Task: estimate the r2SCAN result for AlGe3MoN5 [P1, no. 1].
Answer: density ρ 5.46 g/cc, signed distance to the hull of all other phases (positive above) 19 meV atom⁻¹, cohesive energy 5.00 eV atom⁻¹ and density of states at the Fermi energy 0.05 per eV per atom

Task: estimate the r2SCAN result for a (001)-oriented surface of ruthenium osmium oxide RuOs2O6 [Pbcn, no. 60].
Answer: workfunction 5.0 eV

Task: estimate the r2SCAN result for the calcium yttrium manganese oxide CaYMn2O6 [Pmc21, no. 26].
Answer: modulus of rigidity 83 GPa and elastic modulus (E) 218 GPa

Task: estimate the r2SCAN result for the Ba-Cu compound BaCu3 [R-3m, no. 166] (no spin).
Answer: volume per atom 23 Å^3/atom

Task: estimate the r2SCAN result for a (111)-oriented surface of Mn-Cu-Sn compound MnCu4Sn [F-43m, no. 216].
Answer: surface energy 1.4 J/m2

Q: What does r2SCAN+rVV10 give for the aluminum niobium iridium telluride AlNb2Ir2Te7 [Pmn21, no. 31] (no spin)?
A: The volume per atom is 26 Å^3/atom.

Q: What does r2SCAN+U give for FeMoO4 [P-421m]?
A: The magnetization M is 0.0 μB/atom.

Q: What does r2SCAN+U+rVV10 give for FeAsO4 [C2221, no. 20]?
A: The volume per atom is 15 Å^3/atom.
Experiment gives FeAsO4 (P21/c) a volume of 12.36 Å³/atom (diffraction).

Q: What does r2SCAN+rVV10 give for Sn2ZnSiO5 [I4mm, no. 107]?
A: The magnetization M is 0.0 μB/atom.

Task: estimate the r2SCAN+DMFT at 600 K with a fixed double counting result for the potassium vanadium telluride KVTe2 [Cmcm, no. 63] (double counting: fixed, bands: r2scan, kelvin: 600).
Answer: magnetic-ion share of the DMFT DOS at the gap edge where that share is smaller (0 if gapless or if a wide band sets the gap) 0.00 %

Task: estimate the r2SCAN+U+rVV10 result for Mn6CdLi7S7Br7 [P3, no. 143].
Answer: largest site-resolved magnetic moment 4.30 μB, saturation magnetization 0.00 T and energy of the lowest non-ferromagnetic order relative to the ferromagnetic state -59 meV per magnetic atom

Task: estimate the r2SCAN result for SnPO4Cl [C2/c, no. 15].
Answer: modulus of rigidity 33 GPa and elastic modulus (E) 87 GPa